Calculations on MgZn2O3 (P63mc) (at 12 GPa) with PW91 yield a volume per atom of 11.3 A^3/atom.

Calculations on Ti8CN7 (Cmmm) (+1% biaxial strain in the (001) plane) with r2SCAN yield a distance from carbon to the furthest atom in its first coordination sphere of 2.124 Å and an out-of-plane strain normal to (001) of -0.417 %.

With SevenNet-0 (machine-learned potential), we obtain for CdZnGeO4 (Imma) a lowest Γ-point phonon frequency excluding acoustic modes (imaginary reported as negative) of 59.08 cm-1.

With r2SCAN+rVV10, we obtain for 1T-HfSe2 a volume per atom of 25.2 A^3/atom.

Calculations on Nb2CSi (Pmmn) (at 16 GPa) with PET-OMAD-S (machine-learned potential) yield a volume per atom of 12.9 A^3/atom.

Calculations on YAl2N3 (P-3m1) with PBE yield a C33 of 478.1 GPa, a C44 of 121.5 GPa, a ν_VRH of 0.253, an aggregate compressional wave velocity VP of 8.586 km s⁻¹, a polycrystalline shear wave velocity of 4.935 km s⁻¹ and a θD from elastic constants of 744.8 K.

Calculations on CdSiCS (P3m1) with SevenNet-0 (machine-learned potential) yield a C44 of 37.05 GPa, a ν_VRH of 0.320, an aggregate compressional wave velocity VP of 6.308 km s⁻¹, a polycrystalline shear wave velocity of 3.247 km s⁻¹ and a θD from elastic constants of 429.6 K.

In experiments on ZrSiO4 (α, I41/amd), the density is 4.7 g/cm³. With r2SCAN, we obtain for ZrSiO4 (Pmma) a mass density of 2.203 g cm⁻³, a mean nearest-neighbor separation of 1.723 Å, a unit cell dimension a of 5.532 Å, a b lattice parameter of 5.940 Å, a lattice parameter c of 8.409 Å and a ⟨dNN⟩ (Zr site, 4-fold coordination) of 1.945 Å.

With LDA, we obtain for 4H-ZnS (P63mc) (+1.5% biaxial strain in the (0001) plane) an out-of-plane strain normal to (0001) of -0.951 %.

Calculations on RbLiSO4 (P63) with HSE06@PBE yield a calculated E_gap of 7.07 eV.

Measurements on In3Al2P5 (alloy, P63mc) find a band gap of 2.23 eV (nanostructure, 300 K, photoluminescence). Calculations on In3Al2P5 (R3m) (on the lattice of Ga3Al2P5) with PBE+D3(BJ) yield a calculated E_gap of 1.12 eV.

In experiments on VN (Fm-3m), the bulk modulus is 267.7 GPa (film, from elastic constants measured by line-focus acoustic microscopy). With PBE, we obtain for rock-salt VN a K0 of 314 GPa.

Calculations on GeBiSb3Te7 (P3m1) with rev-vdW-DF2 yield a formation enthalpy of -0.15 eV/atom.

Experimentally, Si3N4 (amorphous) has an electron mass of 0.5 m_e (film, approximate value). With PBEsol, we obtain for willemite-II Si3N4 (I-43d) a CBM effective mass of 0.61 m₀.

Calculations on BaSrHf2O6 (R3m) with PBE (remark: doubtful: it includes the strain energy of another functional's geometry) yield a formation enthalpy of -3.32 eV/atom.

With MACE-MPA-0 (machine-learned potential), we obtain for Mn3InC (Pm-3m) a K0 of 141 GPa.

Experiment gives InAs (F-43m) a formation enthalpy of -58.6 kJ/mol, or -0.304 eV/atom (298 K). Calculations on wurtzite InAs (P63mc) with PBE+D3(BJ) yield a formation enthalpy of -0.16 eV/atom.

With r2SCAN, we obtain for Ti3VO8 (Cm) (-3% biaxial strain in the (001) plane, other dimensions held) a mean nearest-neighbor separation of 1.808 Å, a minimum first-shell coordination distance d_min of V of 1.663 Å and a distance from vanadium to the furthest atom in its first coordination sphere of 1.663 Å.

With r2SCAN+D3(BJ), we obtain for WReSe2Te2 (P3m1) a volume per atom of 23.0 A^3/atom.

Calculations on MnSnBi (Fmmm) (-1.5% biaxial strain in the (010) plane) with PBE yield a distance from manganese to the furthest atom in its first coordination sphere of 2.956 Å and an out-of-plane strain normal to (010) of 1.131 %.

Calculations on CaPbHf2O6 (P4/mmm) with PW91 (remark: doubtful) yield a hole effective mass mh* harmonically averaged over directions of 1.867 m₀.

With rev-vdW-DF2, we obtain for InB3N4 (P-6m2) a volume per atom of 12.1 A^3/atom.

Calculations on AlB2-type YSi2 (+3% biaxial strain in the (0001) plane) with PET-OMAD-S (machine-learned potential) yield a strain energy Es of 18.70 meV atom⁻¹ and an average in-plane stress (σxx + σyy)/2 (tensile > 0) of 5.292 GPa.

Calculations on TaWSe4 (P-6m2) with rVV10 yield a volume per atom of 22.1 A^3/atom.

Calculations on MnFe2Co (Pmmm) with PBE yield a net spin moment of 2.02 μB/atom.

Calculations on SnSi5Ge6 (Pmm2) (+0.75% uniaxial strain along [010]) with PBEsol yield a unit cell dimension a of 3.988 Å, a b lattice parameter of 12.09 Å, a lattice parameter c of 5.615 Å, a mass density of 4.263 g cm⁻³, a mean nearest-neighbor separation of 2.425 Å and a minimum first-shell coordination distance d_min of Ge of 2.398 Å.

With PBEsol, we obtain for ScCu2InO4 (C2/m) a CBM effective mass of 0.51 m₀.

In the lab, unstrained SrSnO3 (perovskite, Pnma) shows an optical gap of 4.06 eV. Calculations on cubic perovskite SrSnO3 (-2% uniaxial strain along [111]) with PBEsol yield a calculated E_gap of 1.42 eV.

With PET-OMat-S (machine-learned potential), we obtain for Pt3Ni3Pb2 (P-4m2) an isotropic shear modulus μ (Hill approximation) of 45.55 GPa, a modulus of elasticity (Hill average) of 124.5 GPa, a C11 of 202.6 GPa, a C12 of 135.6 GPa, a C13 of 125.9 GPa and a C33 of 218.6 GPa.

With PET-OMAD-S (machine-learned potential), we obtain for Ca2Zn3Si (R-3m) a C44 of 34.07 GPa.

Calculations on a 2D sheet of HfSn2SSe5 (-1.5% biaxial strain in its plane) with PBEsol yield an E_vac − E_VBM of 5.75 eV.

Calculations on NbWMo2 (Fm-3m) with PBE yield a K0 of 250 GPa.